First-principles data

Experiment gives Ag2BaGeSe4 (I222) a volume of 26.44 Å³/atom (diffraction).
Q: What does r²SCAN give for Ag2BaGeSe4 (I222, orthorhombic)?
A: The volume per atom is 27.1 Å^3/atom.

Task: estimate the PBE result for LaNiPt4 (P-6m2, hexagonal).
Answer: incompressibility 172 GPa

Task: estimate the r²SCAN result for Na3Tl3Pb2F10 (C2/m).
Answer: volume per atom 16.5 Å^3/atom

Q: What does r²SCAN+rVV10 give for Mn5SbTe8 (R-3m, rhombohedral)?
A: The largest atomic magnetic moment is 4.39 μB, the μ0M is 0.00 T and the energy by which FM order is favored over the best competing order is -129 meV per magnetic atom.

Task: estimate the PBEsol result for CuBS2 (I-42d, tetragonal).
Answer: direction-averaged CLTE (PBEsol, full QHA, T = 300 K) 7.6 10⁻⁶/K and PBEsol percentage of the other modes' thermal expansion cancelled at 300 K by phonons that stiffen on expansion 0.0 %

Task: estimate the PET-OMat, harmonic, on a structure that the potential relaxed and DFT didn't result for iron tetrapolyvanadate (Fe2V4O13) (P2/m, monoclinic).
Answer: lowest Γ-point optical phonon frequency from a machine-learned potential (negative if imaginary) -35 cm⁻¹, ω_max(Γ) (MLIP, no LO-TO splitting) 994 cm⁻¹, minimum phonon frequency over cell-doubling q-points with a machine-learned interatomic potential (negative values denote imaginary frequencies) -39 cm⁻¹, wavenumber of the largest imaginary mode from a machine-learned force field (written as negative, 0 if absent) -39 cm⁻¹ and upper limit of the phonon spectrum predicted by an ML potential 1037 cm⁻¹

Q: What does HSEsol give for Li2Mg3Te4 (P-3m1)?
A: The computed minimum direct energy gap is 2.73 eV, the density ρ is 4.55 g cm⁻³ and the energy relative to competing phases is 28 meV/atom.

As measured, V2N (P-31m) has a formation enthalpy of -264.5 kJ/mol (298 K).
Q: What does r²SCAN give for divanadium nitride (V2N) (Pnnm, orthorhombic)?
A: The heat of formation is -1.08 eV/atom.

Q: What does r²SCAN give for LiCuIn2Se4 (I-4, tetragonal)?
A: The heat of formation is -0.80 eV/atom.

Task: estimate the HSE06 result for K4CuAlTe4 (I222, orthorhombic).
Answer: computed minimum direct energy gap 2.89 eV

Q: What does r²SCAN give for Sc4ZnGa (P-6m2, hexagonal) (no spin)?
A: The volume per atom is 20.4 Å^3/atom.

Q: What does PBE give for BaSrFe4O8 (P-31m)?
A: The heat of formation is -1.87 eV/atom.